Compound & Symmetry & Case & Method & Remark & Result & experiment \\
\hline
trigonal Sc$_{2}$Hf$_{3}$Ir$_{3}$Cu$_{2}$Sn$_{2}$Sb$_{3}$ & P3m1 & - & r²SCAN & - & bulk modulus B$_{0}$ 128 GPa & - \\
orthorhombic dilithium acetylide & Cmce & - & r²SCAN & - & volume per atom 11.7 Å^3/atom & Li2C2 (Immm): volume = 11.99 Å³/atom (diffraction) \\
tetragonal CuAlSi$_{2}$P$_{4}$ & I$\bar{4}$ & - & a fit to the RPA's screening (on r²SCAN's bands) & - & inverse screening length 1.27 Å⁻¹ & - \\
orthorhombic TiPd & Pnma & - & r²SCAN & - & bulk modulus B$_{0}$ 155 GPa & - \\
orthorhombic Cs$_{2}$PtTe$_{3}$ & Cmcm & - & r²SCAN+rVV10 & - & total magnetic moment per atom 0.00 Bohr magnetons per atom & - \\
hexagonal Rb$_{2}$Si$_{4}$O$_{9}$ & P$\bar{6}$2m & - & HSE06 & - & theoretical energy band gap 5.04 eV & - \\
tetragonal TaAg$_{6}$Al$_{2}$ & P4/nmm & - & r²SCAN & - & calculated density 9.64 g/cm^3; energy relative to the most stable decomposition products 62 meV/atom; E$_{coh}$ 3.64 eV per atom; electronic DOS g(E$_{F}$) 0.31 per eV per atom & - \\
Sc4Hf3ZrFe16 & R3m & (11-23) surface & r²SCAN & - & specific surface energy 2.45 J/m^2 & - \\
orthorhombic W$_{2}$TeSe$_{3}$ & Cmce & - & r²SCAN+rVV10 & - & calculated density 9.18 g/cm^3; energy relative to the most stable decomposition products 19 meV/atom; E$_{coh}$ 5.01 eV per atom & - \\
tetragonal MoBe$_{12}$ & I4/mmm & - & r²SCAN & - & total magnetic moment per atom 0.00 Bohr magnetons per atom & - \\
BaCa3(O2)4 & P2/c & - & r²SCAN & - & total magnetic moment per atom 0.00 Bohr magnetons per atom & - \\
K3AgMg4(AsO4)2(PO4)2·4H2O & P1 & - & derived from HSE06, and from the study of self-trapping (r²SCAN, with the carrier's self-interaction removed), with any spin-orbit correction & - & theoretical band gap (including any spin-orbit correction) minus the self-trapped hole level depth 1.99 eV & - \\
monoclinic Mg$_{2}$HgS$_{2}$Br$_{2}$ & C2/m & - & HSE06 & - & total magnetic moment per atom 0.00 Bohr magnetons per atom & - \\
MgZnTeSe & R3m & - & r²SCAN & - & r2SCAN-calculated ε$_{inf}$ 5.88 & - \\
monoclinic Cs$_{2}$PdTe$_{2}$ & C2/m & - & r²SCAN+rVV10 & - & total magnetic moment per atom 0.00 Bohr magnetons per atom & - \\
tetragonal CsAg$_{7}$Bi$_{8}$F$_{32}$ & I4/mmm & - & r²SCAN0 & - & heat of formation -2.21 eV per atom & - \\
trigonal BaGa$_{4}$O$_{7}$ & P312 & - & HSE06 with spin-orbit coupling where it matters, at 300 K & - & density of states effective mass for electrons m$_{de}$ with the HSE06 hybrid functional 0.32 m₀ & - \\
pyrochlore scandium pyrosilicate & - & - & r²SCAN & - & volume per atom 9.1 Å^3/atom & Sc2Si2O7 (C2/m): volume = 11.47 Å³/atom (diffraction) \\
orthorhombic Rb$_{2}$Pd$_{3}$S$_{4}$ & Fmmm & - & r²SCAN & - & shear modulus 11 GPa; Young's modulus (Y) 28 GPa & - \\
rhombohedral Ba$_{3}$UO$_{6}$ & R$\bar{3}$ & - & r²SCAN+rVV10 & - & heat of formation -3.31 eV per atom & Ba3UO6 (phase not stated): formation enthalpy = -3210.4 kJ/mol (298.15 K, solution calorimetry) \\
LaTa2Ru3 & P4/mmm & - & PBEsol & - & calculated density 12.73 g/cm^3; energy relative to the most stable decomposition products 13 meV/atom; electronic DOS g(E$_{F}$) 0.69 per eV per atom & - \\
(310) tetragonal Y$_{5}$SiTe$_{4}$ surface & I4/m & - & r²SCAN & on (310), N next to Y, H to Si and Y & DFT-r2SCAN reaction barrier for NH$_{3}$ dissociation from the adsorbed molecular precursor 0.99 eV; DFT-r2SCAN transition-state energy for bond cleavage in NH$_{3}$ -0.04 eV; NH$_{3}$ dissociated-state energy with the fragments next to each other (r2SCAN meta-GGA) -0.78 eV & - \\
TaPd6Al & P4/mmm & - & r²SCAN & - & heat of formation -0.59 eV per atom & - \\
(010) orthorhombic MgPt$_{3}$Sn$_{5}$ surface & Imm2 & - & r²SCAN & - & E$_{vac}$ − E$_{F}$ 4.67 eV & - \\
tetragonal SrPbTe$_{2}$ & I4$_{1}$/amd & gap: HSE06, wavelength: 589, thickness: 500 & r²SCAN+rVV10 with independent particles and HSE06's gap & - & variation of the optical absorption onset with polarisation 0.16 eV; absorption coefficient at 589 nm 13.96 per μm; photovoltaic efficiency limit for an absorber thickness of 500 nm 22.0 %; ε$_{∞}$ (IPA) 10.80 & - \\
tetragonal KIr$_{2}$Sb$_{2}$ & I4/mmm & elements: metals & r²SCAN+rVV10 & - & lowest antisite pair formation energy 3.36 eV & - \\
(011) orthorhombic Ru$_{3}$Si surface & Pnma & slab: large & RPBE & relaxed again to a b axis 9% longer than its try's & RPBE ΔE$_{ads}$(*H) -0.56 eV & - \\
trigonal Ti$_{2}$AgC & P$\bar{3}$m1 & - & r²SCAN & - & calculated density 6.29 g/cm^3; E$_{coh}$ 5.50 eV per atom; electronic DOS g(E$_{F}$) 0.50 per eV per atom & - \\
tetragonal La$_{2}$CoO$_{4}$ & I4/mmm & ion: O, by: vacancy, directions: 1 & HSE06 (on a learned potential's structures, which DFT didn't relax again where its forces were small, with any size correction from that potential's own relaxations, and in HSE06's lattice) & - & activation energy for oxygen migration by the vacancy mechanism along the most favourable path, calculated with HSE06 0.44 eV & - \\
(110) orthorhombic HgCd$_{2}$SeS$_{2}$ surface & Cmc2$_{1}$ & - & r²SCAN+rVV10 & - & ionisation energy 6.08 eV & - \\
trigonal Ta$_{2}$Ge$_{3}$Si & P3$_{1}$12 & - & r²SCAN & - & shear modulus 125 GPa; Young's modulus (Y) 302 GPa & - \\
Ir2PbSn3Ge2 & P21 & - & r²SCAN & - & bulk modulus B$_{0}$ 82 GPa & - \\